Compound  Space group  Case  Functional  Remark  Result  experimental value
C1 Mg1 N2  R-3m  (11-20) biaxial strain, ε∥ = +1%, ε⊥ = 0  HSE06 hybrid DFT  -  calculated band gap 5.05 eV  -
Ag1 Ba2 Br1 O2  R-3m  -  DFT (PBEsol)  -  energy of formation -2.06 eV per atom  -
Al1 Ge1 Mo6  Pm-3  -  PET-OMAD-S (machine-learned potential)  -  shear modulus (Hill average) 130.4 GPa; Young's modulus (Hill average) 329.2 GPa; highest zone-centre vibration of the computed cell 348.0 cm⁻¹; energy of mixing from Mo3Ge and Mo3Al in the Pm-3n structure -11.76 meV/atom; Poisson's ratio (Hill average) 0.262; longitudinal speed of sound in a polycrystal 6.541 km/s  -
Cd1 Se4 Zn3  Pmm2  -  r2SCAN meta-GGA  -  volume 24.1 Å³ per atom  -
Cu3Si  P4/mmm  -  DFT (PBEsol)  -  density of states within about 0.2 eV of the Fermi level 0.258 states/eV per atom; mean Fermi velocity 8.598 10⁵ m/s; Drude plasma energy (mean over directions) 7.521 eV; Drude plasma energy (in the basal plane) 7.824 eV; Drude plasma energy (along c) 6.876 eV; resistivity times mean free path, ρλ (mean over directions) 8.836 10⁻¹⁶ Ω m²  -
Mg2ZnSSeTe  C2  -  optB88-vdW  doubtful  hole mass (harmonic mean over directions) 0.654 m_e  -
CsCl-type RuSi  -  -  SCAN  -  density of states within about 0.2 eV of the Fermi level 0.095 states/eV per atom  -
Ga7P4As3  R3m  -  PET-OMAD-S (machine-learned potential)  -  bulk modulus 72 GPa  -
2H-SnS2  -  +3% shear deformation between [11-20] and [1-100]  r²SCAN+D3(BJ)  -  mean distance to the nearest neighbour 2.548 Å; shortest distance from S to its first shell of neighbours 2.548 Å; longest distance from S to its first shell of neighbours 2.590 Å  -
La2 S2 Se1  Immm  -  optB88-vdW  -  mean electron mass 0.71 electron masses  -
Ca1 Co1 H6 Li1  F-43m  (110) biaxial strain, ε∥ = +2%, ε⊥ = 0  DFT-LDA  -  energy relative to the unstrained cell 2.177 meV/atom; mean in-plane stress, positive in tension 2.378 GPa  -
Cd1 O1  P3m1  -  B3PW91  -  calculated smallest direct gap 1.365 eV  Cd1 O1 (Fm-3m): smallest direct gap 2.3 eV (approximate)
LiNCO  R-3  -  HSE06 hybrid DFT  -  calculated band gap 6.49 eV  -
Pd4AgGaP  P4/mmm  on the lattice of Pd4CuGaP  DFT (PBEsol)  -  density of states within about 0.2 eV of the Fermi level 0.437 states/eV per atom  -
Ge4 Hf1 V1  C2/m  -  PBEsol+DMFT  -  calculated band gap 0.00 eV  -
Cu1 Ni2 Pt2 Ru3  Fmmm  -  HSE06 hybrid DFT  -  calculated band gap 0.00 eV  -
Mg5 S3 Se1 Te1  Imm2  at a pressure of 0.5 GPa  r2SCAN meta-GGA  without LO-TO splitting  top optical phonon 385 cm⁻¹  -
O  P42/mnm  at a pressure of 4.5 GPa  HISS  -  net moment 1.00 μB per atom  -
Al2 C1 Ti6  P4/mmm  -  HISS  -  volume 15.2 Å³ per atom  -
Ga2 Ni1 Se4  P-42m  -  DFT (PBEsol)  -  lowest optical phonon at the zone centre (negative if imaginary) 68.01 cm⁻¹  -
O2 W1  Fm-3m  under biaxial strain of -0.5% in the (001) plane  DFT-LDA  -  volume 9.6 Å³ per atom  unstrained O2 W1 (P21/c): volume 11.09 Å³/atom (diffraction)
Ir4NiAu  P4/mmm  -  GAM  -  volume 14.5 Å³ per atom  -
In4PAsSb2  Amm2  -  DFT (PBEsol)  -  energy of formation -0.10 eV per atom  -
Al3 Pt1 Rh2  P4/mmm  lattice parameters set to Rh2CuAl3 values  LAK  -  density of states within about 0.2 eV of the Fermi level 0.439 states/eV per atom  -
Ta2Cu2Si2AsP  P4mm  -  HSE06 hybrid DFT  -  calculated band gap 0.00 eV  -
Heusler ZrCu2In  -  at a pressure of 8 GPa  WC  -  density of states within about 0.2 eV of the Fermi level 0.310 states/eV per atom; mean Fermi velocity 7.197 10⁵ m/s  -
Ga4 In1 Sb5  Imm2  -  PET-OMAD-S (machine-learned potential)  -  volume 29.7 Å³ per atom  -
Ag2 Al2 S1 Se2 Te1  P1  at a pressure of 6 GPa  DFT (PBEsol)  -  volume 22.0 Å³ per atom  -
Pd3MoSe5  R3  -  HSE06 hybrid DFT  -  density of states within about 0.2 eV of the Fermi level 0.328 states/eV per atom  -
AuIn2  P4/nmm  -  r²SCAN+SOC  doubtful: it includes the strain energy of another functional's geometry  energy of formation -0.06 eV per atom  AuIn2 (Fm-3m): formation enthalpy -18 kcal/mol (298.15 K)
Al1 Nb1 Ti1 W1  P4mm  at a pressure of 2.5 GPa  DFT (PBEsol)  -  lowest optical phonon at the zone centre (negative if imaginary) 158.8 cm⁻¹  -
Y6P3TeS2  C2/m  +2.25% shear strain between [100] and [010]  DFT (PBEsol)  -  density of states within about 0.4 eV of the Fermi level 0.331 states/eV per atom; energy relative to the unstrained cell 2.130 meV/atom; shear stress 1.339 GPa  -